{"compound": "La₂AsTe", "space_group": "P4/mmm, no. 123", "method": "r2SCAN+SOC", "density of states within about 0.4 eV of the Fermi level [states/eV per atom]": 0.450}
{"compound": "KGdS₂", "space_group": "R3̄m, no. 166", "system": "(112̄0) slab, film thickness 4.0 Å", "method": "HSE06 hybrid DFT", "ionization potential [eV]": 5.7}
{"compound": "Hf4TaSe10", "space_group": "P-3m1", "system": "neutral Se vacancy (site 2 of 5), 45-atom cell", "method": "HSE12s", "density of states within about 0.4 eV of the Fermi level [states/eV per atom]": 0.291}
{"compound": "SrPt₃P", "space_group": "C2/m, no. 12", "system": "Al_{Pt} defect (12-fold site), on 1 of 18 sublattice sites", "method": "r2SCAN+SOC", "remark": "doubtful: it includes the strain energy of another functional's geometry", "substitution energy [eV]": 0.0}
{"compound": "CaGeSeO6", "space_group": "P312", "system": "(11-20) surface, 4.9 Å film", "method": "DFT-LDA", "remark": "doubtful: it includes the strain energy of another functional's geometry", "surface energy [J/m²]": 1.1}
{"compound": "Ca₂HfZr₃Ir₄", "space_group": "C222, no. 21", "method": "DFT (PBEsol)", "volume [Å³ per atom]": 22}
{"compound": "gamma-TiAl", "system": "Cr_{Ti} defect, on 1 of 16 sublattice sites", "method": "PET-OMat-S (machine-learned potential)", "substitution energy [eV]": 0.9}
{"compound": "CaZrMn₄Si₄", "space_group": "P4/mmm, no. 123", "system": "Hf_{Zr} defect, on 1 of 4 sublattice sites", "method": "HSE06 hybrid DFT", "remark": "doubtful: it includes the strain energy of another functional's geometry", "substitution energy [eV]": 0.5}
{"compound": "Zr₄NbCN₄", "space_group": "R3m, no. 160", "system": "neutral Vac_{Zr} defect (site 4 of 4), 30-atom host supercell", "method": "DFT (PBEsol)", "remark": "doubtful: it relaxed to a cell whose proportions differ from the given one's by over 8%", "density of states within about 0.4 eV of the Fermi level [states/eV per atom]": 0.271}
{"compound": "InSe", "system": "2D sheet", "method": "rSCAN", "ionization potential [eV]": 6.3}
{"compound": "wolframite-type GaTaO₄", "system": "Ir_{Ga} defect, 12.5% Ir doping", "method": "DD-r2SCANH+SOC", "calculated widest gap near the Fermi level [eV]": 3.849, "calculated gap between filled and empty levels [eV]": 3.849, "lab value": "undoped GaTaO4 (P2/c): band gap 4.61 eV (powder, diffuse reflectance)"}
{"compound": "CrVP₂O₈F₂", "space_group": "P1̄, no. 2", "system": "neutral Va_{P} defect, 28-atom host supercell", "method": "MGGAC", "net spin moment of the cell [μB]": 0.998, "largest spin moment on one atom [μB]": 1.279}
{"compound": "chalcopyrite CuBSe₂", "system": "Ir_{Cu} defect, on 1 of 8 sublattice sites", "method": "r2SCAN meta-GGA", "substitution energy [eV]": 2.5}
{"compound": "Sr₂TiO₃F₂", "space_group": "P4/nmm, no. 129", "system": "vanadium dopant on a titanium site, 12.5% V doping", "method": "r2SCAN+D3(BJ)", "remark": "doubtful", "calculated widest gap near the Fermi level [eV]": 1.353, "lab value": "undoped Sr2TiO3F2 (P4/nmm): band gap 3.36 eV (powder, 295 K, diffuse reflectance)"}
{"compound": "AgCuIn2Se4", "space_group": "I-42m", "system": "(100) surface, 14.8 Å film", "method": "DFT (PBEsol)", "electron affinity [eV]": 5.3}
{"compound": "ZrNb2N", "space_group": "P4/nmm", "system": "(100) surface, 9.8 Å film", "method": "r2SCAN meta-GGA", "surface energy [J/m²]": 2.4}
{"compound": "ScHf₂Al₉", "space_group": "P4/mmm, no. 123", "system": "neutral Vac_{Al} defect (site 4 of 4), 24-atom host supercell", "method": "MVS", "density of states within about 0.4 eV of the Fermi level [states/eV per atom]": 0.294}
{"compound": "ScPtSn", "space_group": "P6̄2m, no. 189", "method": "MS2", "volume [Å³ per atom]": 19, "lab value": "ScPtSn (P-62c): volume 19.13 Å³/atom (diffraction)"}
{"compound": "NaTaN2", "space_group": "I-42d", "method": "GW (G₀W₀@r2SCAN)", "calculated smallest direct gap [eV]": 3.920}
{"compound": "CsRbMgI₄", "space_group": "I4mm, no. 107", "method": "PET-OMAD-S (machine-learned potential)", "volume [Å³ per atom]": 43}
{"compound": "CaSiF₆", "space_group": "Fm3̄m, no. 225", "system": "neutral Vac_{Ca} defect, supercell size: 32 atoms, reference: pure elements", "method": "r2SCAN+D3(BJ)", "remark": "doubtful: it includes the strain energy of another functional's geometry", "formation energy [eV]": 15.8}
{"compound": "ZrSi₂", "space_group": "C2/c, no. 15", "system": "Co_{Si} defect (next to 2 Si and 6 Zr), on 1 of 20 sublattice sites", "method": "r2SCAN+rVV10", "substitution energy [eV]": 1.1}
{"compound": "Y₂Pt₃Cu", "space_group": "P6₃/mmc, no. 194", "system": "Ta_{Y} defect, on 1 of 12 sublattice sites", "method": "r2SCAN+SOC", "density of states within about 0.4 eV of the Fermi level [states/eV per atom]": 0.473}
{"compound": "NbW₄S₅Se₅", "system": "2D sheet", "method": "HLE17", "calculated widest gap near the Fermi level [eV]": 1.241, "calculated gap between filled and empty levels [eV]": 0.000}